DFT results

compound; symmetry; case; experiment; theory; remark; result
Ni₂PtFe₂; R3̄m; -; -; DFT-PBEsol; -; "density of states within about 0.2 eV of the Fermi level 0.829 states/eV per atom; spin polarisation near the Fermi level -55.97 %; largest spin moment on one atom 2.694 μB"
AgScO₃; P6₃cm; -; -; DFT-PBE; -; volume 12.7 Å³ per atom
ordered Sn₀.₅Ge₀.₅O₂; -; atomically thin sheet, uniaxial ε = +1.6% along the shortest lattice translation; -; rigid-ion Morse (force field); without LO-TO splitting; top optical phonon 788 cm⁻¹
PbSnSTe; R3m; -; -; HSE06@PBE; -; computed smallest direct gap 0.193 eV
TaGe; F4̄3m; -; -; AM05; -; volume 24.1 Å³ per atom
Ru₄Nb₃Ti; Cmmm; -; -; DFT-PBE; -; volume 15.6 Å³ per atom
HfMoO5; Pm; -; -; DFT-PBE; -; hole mass (harmonic mean over directions) 2.073 m_e
GaCu₂ScO₄; P3̄m1; under biaxial strain of +3% in the (0001) plane; -; MACE-MPA-0 (machine-learned potential); -; "energy relative to the unstrained cell 15.13 meV/atom; mean in-plane stress, positive in tension 6.381 GPa"
GaInZn₃O₆; R3m; +2% strain applied along the [0001] axis; -; DFT (LDA); -; hole mass (harmonic mean over directions) 0.809 m_e
NbMo₂VO₈; Pmmm; under an applied pressure of 6 GPa; -; DFT-r2SCAN; doubtful; "lattice constant a 2.773 Å; lattice constant b 6.755 Å; lattice constant c 6.830 Å; density 6.018 g/cm³; mean distance to the nearest neighbour 1.950 Å; shortest distance from V to its first shell of neighbours 1.940 Å"
Hg₄CsAs₃; P4/mmm; in the CsCd₄As₃ lattice; -; DFT-r2SCAN; -; density of states within about 0.2 eV of the Fermi level 0.164 states/eV per atom
PbSb2O6-type calcium metaantimonate; -; under biaxial strain of +1.6% in the (101̄0) plane; -; DFT-PBEsol; -; "hole mass (harmonic mean over directions) 3.409 m_e; energy relative to the unstrained cell 3.494 meV/atom; mean in-plane stress, positive in tension 2.645 GPa"
defect chalcopyrite cadmium thiogallate; I4̄; -; volume 22.37 Å³/atom (diffraction); MACE-MPA-0 (machine-learned potential); -; volume 23.6 Å³ per atom
Ti3VC2N2; R3m; -; -; PET-OMAD-S (machine-learned potential); -; "elastic constant C44 187.7 GPa; Poisson's ratio (Hill average) 0.241; longitudinal speed of sound in a polycrystal 9.352 km/s; transverse speed of sound in a polycrystal 5.465 km/s; elastic Debye temperature 857.5 K"
ordered In₀.₂Ga₀.₄Al₀.₄As; Cm; +2% strain applied along the [010] axis; -; DFT-PBE; -; "longest distance from As to its first shell of neighbours 2.662 Å; mean transverse strain -0.482 %"
ZrSn₄Se₁₀; P3̄m1; -; -; rVV10; doubtful: the gap is so narrow that the bands may be inverted; hole mass (harmonic mean over directions) 0.456 m_e
Fe₆Mg₄O₁₃; Fmm2; -; -; PBE+U; -; energy of formation -2.06 eV per atom
WMo2ReS8; P-6m2; +1.2% biaxial strain in the (0001) plane; -; PBE+D3(BJ); -; "density of states within about 0.4 eV of the Fermi level 0.266 states/eV per atom; energy relative to the unstrained cell 3.153 meV/atom; mean in-plane stress, positive in tension 2.519 GPa"
NiSiN₂; P3m1; under +1.5% shear between [112̄0] and [0001]; -; DFT-PBEsol; -; "mean distance to the nearest neighbour 1.778 Å; shortest distance from Si to its first shell of neighbours 1.734 Å; longest distance from Si to its first shell of neighbours 1.784 Å"
GeSe (germanium selenide); -; atomically thin sheet, ε_biax = +3% in plane; -; DFT-PBEsol; -; ionization potential 4.75 eV
Ge; Ia-3; at 3 GPa; -; GFN1-xTB (tight binding); -; lowest optical phonon at the zone centre (negative if imaginary) 70.87 cm⁻¹
Pb₃PSb; P2; atomic ordering with Pmm2 symmetry; -; DFT-PBEsol; -; density of states within about 0.4 eV of the Fermi level 0.366 states/eV per atom
Al2SbAs; P3m1; -; -; DFT-PBE; -; elastic Debye temperature 319.0 K
Pb3HfTi2O9; P4mm; -; -; SevenNet-l3i5 (machine-learned potential); -; volume 14.2 Å³ per atom
AlAg₂Pt₂As; P4mm; under biaxial strain of +0.5% in the (100) plane; -; DFT-PBEsol; -; "density of states within about 0.2 eV of the Fermi level 0.546 states/eV per atom; energy relative to the unstrained cell 0.238 meV/atom; mean in-plane stress, positive in tension 0.516 GPa"
ZrReSe4; -; sheet, on the lattice of MoReSe4; -; DFT-PBE; -; "mean distance to the nearest neighbour 2.553 Å; height between the outermost atoms 3.643 Å; mean distance from the Zr site to its 6 nearest neighbours 2.642 Å"
Pb₃Ba; Pm3̄m; in the CaPb₃ lattice; -; DFT (LDA); doubtful; "density of states within about 0.2 eV of the Fermi level 0.236 states/eV per atom; mean Fermi velocity 5.238 10⁵ m/s"
ScAgNa₂F₆; Fm3̄m; -; -; r2SCANh; -; computed band gap 3.25 eV
Ru₂PbSrO₆; Pmma; ordered Pmma structure with 67% unlike-atom pairs; -; MACE-MPA-0 (machine-learned potential); -; volume 12.7 Å³ per atom
AgTe; P63mc; -; AgTe (orthorhombic, Pnma): band gap 0.73 eV; DFT-PBE; -; computed band gap 0.00 eV
C15 TaV2; Fd-3m; -1.5% uniaxial strain along [001]; -; DFT-PBE; -; "energy relative to the unstrained cell 1.176 meV/atom; uniaxial stress, positive in tension -1.854 GPa"
MgO; -; sheet; -; DFT-PBE; -; ionization potential 4.76 eV